Task: estimate the PBEsol result for Au2Pb (space group Fd-3m) (+3.6% biaxial strain in the (110) plane) (remark: without LO-TO splitting).
Answer: ω_max(Γ) 182 1/cm

Task: estimate the PBEsol result for orthorhombic HfGeO4 (hafnium germanate) (space group Cmmm) (at the lattice parameters of TiGeO4) (remark: without LO-TO splitting).
Answer: ω_max(Γ) 921 1/cm

Q: What does PBE give for rock-salt titanium nitride (biaxial ε_∥ = +2.25%, (001) plane) (remark: without LO-TO splitting)?
A: The ω_max(Γ) is 526 1/cm.

Q: What does PET-OMAD-S (machine-learned potential) give for orthorhombic CsGeI2Br (space group Pmmm) (ε_biax = +2% in the (001) plane, all other strains zero) (remark: without LO-TO splitting)?
A: The ω_max(Γ) is 134 1/cm.

Task: estimate the PET-OMat-S (machine-learned potential) result for tetragonal CoGe3Ni2Si3 (space group I-4m2) (remark: without LO-TO splitting).
Answer: ω_max(Γ) 319 1/cm

Q: What does PBE give for Ga3PAs2 (space group P3m1) (+1.5% biaxial strain in the (0001) plane) (remark: without LO-TO splitting)?
A: The ω_max(Γ) is 338 1/cm.

Q: What does MEAM (force field) give for tetragonal MnFeCo6 (space group P4/mmm) (remark: without LO-TO splitting)?
A: The ω_max(Γ) is 274 1/cm.

Q: What does r2SCAN give for tetragonal InRuSn4 (space group I4/mcm) (remark: without LO-TO splitting)?
A: The ω_max(Γ) is 163 1/cm.

Q: What does PBE+D3(BJ) give for trigonal ordered GaTe0.25Se0.75 (space group P3m1) (+1% axial strain in the [0001] direction) (remark: without LO-TO splitting)?
A: The ω_max(Γ) is 296 1/cm.

Q: What does PBEsol give for tetragonal Zn3SSe2 (space group I-4m2) (remark: without LO-TO splitting)?
A: The ω_max(Γ) is 295 1/cm.

Task: estimate the MACE-MPA-0 (machine-learned potential) result for LiZn2O3 (space group C2/c) (remark: without LO-TO splitting).
Answer: ω_max(Γ) 423 1/cm

Task: estimate the PET-OMat-S (machine-learned potential) result for cubic Mg2AgGe (space group F-43m) (remark: without LO-TO splitting).
Answer: ω_max(Γ) 233 1/cm

Q: What does r2SCAN give for a sheet of BiSbI6 (+1.6% biaxial strain in its plane) (remark: without LO-TO splitting)?
A: The ω_max(Γ) is 161 1/cm.

Q: What does SevenNet-0 (machine-learned potential) give for tetragonal La2MoFeGe2 (space group P-4m2) (remark: doubtful: it relaxed to a cell whose proportions differ from the given one's by over 8%; without LO-TO splitting)?
A: The ω_max(Γ) is 225 1/cm.

Q: What does PBEsol give for cubic strontium zirconate (space group Pm-3m) (remark: without LO-TO splitting)?
A: The ω_max(Γ) is 570 1/cm.

Q: What does MACE-MPA-0 (machine-learned potential) give for cuprite cuprous oxide (biaxial ε_∥ = +2.4%, (001) plane) (remark: without LO-TO splitting)?
A: The ω_max(Γ) is 590 1/cm.
As measured, unstrained Cu2O (cuprite, Pn-3m) has a highest zone-centre phonon of 605 cm⁻¹ (single crystal, infrared reflectance with Kramers-Kronig transformation).